Simulation summary

r²SCAN predicts that a (010) slab of BiLiSiO4 (Pnma) (remark: may be polar) has a surface energy σ of 0.9 J/m².
r²SCAN predicts that Cd3Li8 (R-3m) has a line resistivity at 8 nm linewidth and 300 K (square cross-section, r2SCAN with any spin-orbit coupling correction) of 31.8 micro-ohm cm, an electron transport relaxation time τ_tr at 300 K (Drude model, r2SCAN, incl. any SOC correction) of 6.7 fs, a phonon-limited resistivity at 77 K from the Ziman formula (r2SCAN, including any spin-orbit correction) of 3.62 micro-ohm cm, an unscreened free-carrier plasma energy (r2SCAN meta-GGA, any SOC correction included) of 6.04 eV, a phonon-limited TCR at 300 K (r2SCAN, including any SOC correction) of 0.362 % per K and a resistivity anisotropy ρ_max/ρ_min of 1.06.
r²SCAN gives ZnBaSb2 (I4/mmm) a formation energy per atom of -0.7 eV per atom.
HSE predicts that Sr3V2O8 (Cmce) has a calculated E_g^dir of 5.15 eV, a density of 4.16 g cm⁻³ and a decomposition energy (negative if stable) of 110 meV/atom. In experiments on Sr3V2O8 (R-3m), the band gap is 3.45 eV (powder, 295 K, UV-visible diffuse reflectance).
r²SCAN gives Ag2SO3 (P21/c) a formation energy per atom of -0.8 eV per atom. As measured, it has a formation enthalpy of -117.3 kcal/mol (298 K).
r²SCAN predicts that calcium tin oxide (Pnma) has a DOS effective mass of electrons m_de of 0.41 m0, a m*_DOS,h of 6.47 m0, a minimum interband spacing to the next-higher band over near-edge electron states of 2.48 eV, a m*_e along the lightest axis of 0.39 m0, a heaviest principal electron mass of 0.45 m0 and an abs(E_c↑ − E_c↓) of 0.00 eV.
HSE predicts that GeSi3O8 (P3_221) has a formation energy per atom of -2.6 eV per atom.
r²SCAN gives In8CoSc2 (P4/mmm) a r.m.s. velocity on the Fermi surface of 6.24 10⁵ m/s, a plasma frequency for light polarized along a of 4.73 eV, an unscreened plasma frequency along b of 4.73 eV and a plasma frequency along the c axis of 3.03 eV.
rev-vdW-DF2 gives BiSbTe2 (P3m1) a magnetization M of 0.0 Bohr magnetons per atom.
r2SCAN+U predicts that BeGeN2 (Pna2_1) has a bulk modulus B of 208 GPa.
GGA-PBEsol predicts that a (211) slab of InCu2Er (Fm-3m) has a surface energy σ of 1.5 J/m².
TASK gives ZnMg2S3 (Cc) an excess of the minimum direct energy gap over E_g (DFT, TASK functional) of 0.00 eV.
the bands' velocities (r2SCAN, with PBEsol's spin-orbit correction) gives Al3Zr12Hf (P4/mmm) a plasma energy ħω_p (r2SCAN) of 2.75 eV.
r²SCAN gives a (102) slab of Zn2AgCu (P4/mmm) a surface energy σ of 1.1 J/m².
Kwant, on bands from HSE06 with spin-orbit coupling predicts that BiSb3S6 (P2_1/m) (remark: or less, for an indirect gap, without phonons) has a peak forward tunneling current density of -6 log₁₀ of A/cm².
r²SCAN gives Ca3ZnO (Pm-3m) a TD-DFT optical penetration depth δ_p at λ = 30.4 nm of 16.8 nm, a TD-DFT optical penetration depth δ_p at λ = 58.4 nm of 47.9 nm, a TDDFT reflectance at 30.4 nm of 1.79 % and a TDDFT reflectance at 58.4 nm of 0.30 %.
r²SCAN gives Ga3Fe5 (Cmmm) a maximum on-site magnetic moment of 2.78 μB, a μ_0M of 1.50 T, a modulus of the electron spin polarization P(E_F) of 12 % and a magnetic energy difference ΔE = E_other − E_FM (lowest-energy other order) of 73 meV per magnetic atom.
r2SCAN+rVV10 predicts that SnTi2CaO6 (Amm2) has a density of 4.62 g cm⁻³, a decomposition energy (negative if stable) of 39 meV/atom and a cohesive energy E_c of 6.29 eV per atom.
r2SCANh predicts that HgAg2SiSe4 (Pmn2_1) has a formation energy per atom of -0.4 eV per atom.
r²SCAN gives B3 aluminium phosphide a r2SCAN phonon thermal conductivity in the a direction at 300 K from Boltzmann transport theory of 106.44 W/(m·K), a component of the lattice thermal conductivity tensor along b at 300 K (DFT-r2SCAN, BTE) of 106.44 W/(m·K), a phonon thermal conductivity along the c axis at 300 K from r2SCAN Boltzmann transport calculations of 106.44 W/(m·K), a phonon mean free path at 50% cumulative lattice thermal conductivity at 300 K (BTE, r2SCAN) of 192.7 nm, an average LTC at 300 K excluding isotope scattering, from r2SCAN Boltzmann transport calculations of 106.44 W/(m·K) and a fractional four-phonon contribution to the inverse lifetime of heat-carrying phonons at 300 K from Boltzmann transport theory at the r2SCAN level of 9.0 %. Experiment gives it a thermal conductivity of 92 W/(m K) (cubic) and a thermal conductivity of 90 W/(m K) (zincblende, 298 K).
revTPSS gives Nb3Mo3Al2 (R32) a magnetization M of 0.0 Bohr magnetons per atom.
r²SCAN predicts that La3CS2 (C2/m) has a density of 5.62 g cm⁻³, a decomposition energy (negative if stable) of 9 meV/atom, a cohesive energy E_c of 5.95 eV per atom and a Fermi-level density of states of 0.31 per eV per atom.
r²SCAN predicts that the (0001) surface of murchisite (Cr5S6) (P-31c) has a work function Φ of 4.3 eV.
HSE06 with spin-orbit coupling predicts that Sb2TeS2 (R-3m) has a ΔE_g (smallest vertical gap minus band gap, HSE06 with SOC) of 0.07 eV and a HSE06 band gap reduction due to spin-orbit coupling of 0.11 eV.
HSE06, on the structure from r2SCAN, of the electrons alone, at long wavelengths gives LaYO4 (Cm) a birefringence Δn calculated with HSE06 of 0.097 and a HSE06 refractive index of 1.940.
HSE06, on the structure from r2SCAN+rVV10, of the electrons alone, at long wavelengths gives Au2(SeO3)2(SeO4) (Cmc21) a HSE06 refractive index of 1.991 and a birefringence Δn calculated with HSE06 of 0.416.
HSE predicts that NaGd2Se3 (Immm) has a mean free path above which phonons carry half of the heat at 300 K (Boltzmann transport, HSE06) of 90.8 nm and a four-phonon scattering fraction for heat-carrying phonons at 300 K (BTE, HSE06) of 8.6 %.
HSE predicts that HfTe4Cl6 (P-1) has a calculated bandgap energy of 1.3 eV.
r2SCAN's bands fitted to HSE06's (with spin-orbit coupling) gives Al2Sr3As4 (C2/c) an electronic band gap used (HSE06 hybrid functional, spin-orbit effects included) of 1.74 eV.
r²SCAN gives magnesium zirconate (R3c) a clamped-ion dielectric permittivity ε(∞) of 4.02, a min ω_opt(Γ) of 199 1/cm, an ω_max(Γ) with LO–TO splitting of 757 1/cm and an average frequency of the IR-active modes of 286 1/cm.
r²SCAN predicts that NiCu7 (Fm-3m) has a density of 9.24 g cm⁻³, a decomposition energy (negative if stable) of 5 meV/atom and a Fermi-level density of states of 0.30 per eV per atom.
r²SCAN predicts that ZrDy2S5 (Pnma) has a r2SCAN-BTE phonon thermal conductivity at 300 K, maximised over all directions of 3.21 W/(m·K).